According to HSE06+D3(BJ), PtNb₂S₄Se₂ [C2/m] has a calculated band gap of 0.0 eV. At the PBEsol level, HfFeBC [P4/nmm] (+3% biaxial strain in the (001) plane) (remark: not the ground state) shows a net moment of 0.3 μB/atom. According to vdW-DF3-opt2, Nb₂MoReSe₈ [P3m1] (-3% biaxial strain in the (0001) plane) has a density of states within about 0.4 eV of the Fermi level of 0.588 states/eV per atom. At the HSE12s level, Zr₆C [P-31m] shows a volume of 21 Å³/atom. According to r2SCAN, PdCo₂PtGe₂ [Amm2] (at 1.5 GPa) has a density of states within about 0.4 eV of the Fermi level of 0.435 states/eV per atom and a largest spin moment on one atom of 1.724 μB. According to LDA, AgCuF₆ [R-3] (remark: doubtful: it relaxed to a cell whose proportions differ from the given one's by over 8%) has an energy of formation of -1.3 eV/atom. According to r2SCAN-L, TiIn₂AlO₆ [R3] (-2% biaxial strain in the (0001) plane) has a density of states within about 0.2 eV of the Fermi level of 0.461 states/eV per atom, a spin polarisation near the Fermi level of 95.22 % and a largest spin moment on one atom of 0.789 μB. According to PBEsol+SOC, Mn₆Al₂O [P-3m1] has a calculated band gap of 0.0 eV. At the MACE-MPA-0 (machine-learned potential) level, Ba₃La₆CoRu₂ [P-31m] shows a volume of 38 Å³/atom. At the r2SCAN+D3(BJ) level, C18H16N2O4 [P-1] (-2% biaxial strain in the (100) plane) shows a volume of 9 Å³/atom. Measurements on unstrained C18H16N2O4 (P-1) find a volume of 9.92 Å³/atom (293 K, diffraction). According to HSE06, VAu₄ [C2/m] (+3% biaxial strain in the (100) plane) has a volume of 18 Å³/atom. At the r2SCAN level, LaCrSe₃ [R-3] (remark: doubtful: the gap is so narrow that the bands may be inverted) shows a hole mass (harmonic mean over directions) of 0.134 m_e. At the r2SCAN level, RhPdAs [P-62m] shows a volume of 15 Å³/atom. At the LDA level, calcium hydride (CaH₂) [Fm-3m] shows a reflectance at 589 nm of 14.68 %, a refractive index at 589 nm of 2.242, an extinction coefficient at 589 nm of 0.002, a refractive index at 193 nm of 1.660 and an extinction coefficient at 193 nm of 1.179. At the PBEsol level, MnFe₂Pt₂Pd₅ [P4mm] (-2.4% biaxial strain in the (001) plane) shows a calculated band gap of 0.0 eV. According to PBEsol, Nb₂Co₃Zn₂ [R-3m] (no spin) has a volume of 14 Å³/atom.